Simulation summary

crystal	space group	case	method	remark	V/N [Å³ per atom]	expt.
GeSi₅C₂	#160	-	PET-MAD-S 1.6 (machine-learned potential)	-	15.0	-
SnSiO₄	#65	+2% biaxial strain in the (010) plane	MACE-MPA-0 (machine-learned potential)	-	10.6	-
goethite (HFeO₂)	-	+1.5% biaxial strain in the (001) plane	CHGNet 0.3.0 (machine-learned potential)	not the ground state	9.1	unstrained HFeO2 (Pnma): volume 8.55 Å³/atom (298 K, diffraction)
MnBi₂P₂I₂	#166	-1% biaxial strain in the (0001) plane	LDA	-	25.3	-
orthorhombic monostrontium ruthenate	-	-	SevenNet-l3i5 (machine-learned potential)	-	12.6	volume 12.08 Å³/atom (diffraction)
CrMoN₂	#25	-1.5% biaxial strain in the (001) plane	SevenNet-0 (machine-learned potential)	-	9.3	-
Ge₃SnO₈	#12	-	rigid-ion Morse (force field)	-	10.0	-
Fe₃CoMnNi	#99	-	LDA	-	9.9	-
SnGe	#119	+3.6% uniaxial strain along [110]	GFN1-xTB (tight binding)	-	20.2	-
indium oxide bromide	#59	+3% uniaxial strain along [010]	vdW-DF-cx	-	22.3	-
MgTi4O8	R-3m	+0.5% biaxial strain in the (0001) plane	PBEsol	-	11.2	-
Sr₂ZrTiO₆	#38	at 8 GPa	rigid-ion Morse (force field)	doubtful	12.8	-
TaSiC2	P3m1	-	PET-OMAD-S (machine-learned potential)	-	12.2	-
NaCl-type cuprous iodide	-	-	PBE+D3(BJ)	-	22.5	CuI (F-43m): volume 29.08 Å³/atom (diffraction)
CdHg₃Cl₈	#111	-	PET-OMat-S+D3(BJ) (machine-learned potential)	-	27.8	-
GeSi2	Cm	-	PBEsol	-	20.8	-